DFT results

Crystal	Space group	System	experimental value	Method	Remark	Result
Li2TeO4	P4_122	-	-	PBEsol	-	direction-averaged optical dielectric constant 3.422; direction-averaged n(0) 1.850; Δn (ne − no) 0.036
CdIn4P4Se	R3m	(11-20) surface, 8.4 Å film	-	HSE06	-	calculated Eg (direct) 1.919 eV
μ-Ta7Fe6(10-11) surface	-	4.2 Å film	-	PBEsol	-	electron work function 4.19 eV
TiRh2Si(100) surface	I4/mmm	5.9 Å film	-	HSE06	doubtful	electron work function 4.19 eV
CaTl2PbBr6	R3	-	-	r2SCAN	-	electron effective mass m* 1.07 m_0
Zr2N2Te	P6_3/mmc	-	-	r2SCAN	-	average DOS within approximately ±0.4 eV of the Fermi level 0.092 states/eV per atom
Y2PtZn5	P2_1/m	neutral Zn-on-Pt antisite defect, 32-atom cell	-	HSE06	-	average DOS within approximately ±0.4 eV of the Fermi level 0.415 states/eV per atom
BaSrCa4O6	C2/m	-	-	HSE06	-	calculated E_gap 4.44 eV
ZrMo2SiC4	P3m1	In replacing Zr, 1 in 4	-	PBEsol	-	average DOS within approximately ±0.4 eV of the Fermi level 0.416 states/eV per atom
Fe13In3	Amm2	-	-	BEEF-vdW	-	calculated E_gap 0.00 eV
LiAlP2S6	-	Se substituting for P in a sheet, 1 in 8	-	r2SCAN	doubtful: it includes the strain energy of another functional's geometry	ΔE_sub 3.45 eV
Ga-III	I4/mmm	(110) surface, 10.0 Å film	Ga (Cmce): work function 4.2 eV	HSE06	-	electron work function 4.35 eV